lawrencite (iron dichloride) by revPBE (remark: it relaxed far from the starting structure) => formation enthalpy -0.70 eV atom⁻¹ [experiment: formation enthalpy -341.7 kJ/mol (lawrencite, 298.15 K)]
Pb2MnO4 (P-421c) by revPBE+D3 => formation enthalpy -1.35 eV atom⁻¹
wolframite-type MgWO4 (P2/c) by PBE+D3 => formation enthalpy -2.47 eV atom⁻¹ [experiment: formation enthalpy -366.3 kcal/mol (298 K)]
MoPt2-type VPt2 by PET-OMat (a learned potential that was trained on PBE), at its own relaxed structure and not DFT's => formation enthalpy -0.56 eV atom⁻¹ [experiment: formation enthalpy -111.6 kJ/mol (direct synthesis calorimetry at 1473 K)]
fluorite-type cobalt disilicide (Fm-3m) by revPBE+D3 => formation enthalpy -0.63 eV atom⁻¹ [experiment: formation enthalpy -24.6 kcal/mol (298 K)]
Na3Li(SO4)2·6H2O (R3c) by r2SCAN => formation enthalpy -1.46 eV atom⁻¹
β-Ti3Au (Pm-3n) by PBE => formation enthalpy -0.37 eV atom⁻¹
Pb2O3 (dilead trioxide) (P21/c) by HSE06 => formation enthalpy -0.87 eV atom⁻¹ [experiment: formation enthalpy -491.7 kJ/mol (298 K)]
ScNi2 (Fd-3m) by revPBE+D3 => formation enthalpy -0.56 eV atom⁻¹ [experiment: formation enthalpy -0.446 eV per atom (give or take 0.024, by direct synthesis calorimetry)]
CuHg(SeO3)2 (P21/c) by HSE06 => formation enthalpy -0.69 eV atom⁻¹
LBO (LBO) by PBE => formation enthalpy -2.41 eV atom⁻¹ [experiment: formation enthalpy -2.683 eV/atom (polycrystal, 298 K, solution calorimetry)]
ZrGeTe4 (Cmc21) by optB86b-vdW => formation enthalpy -0.52 eV atom⁻¹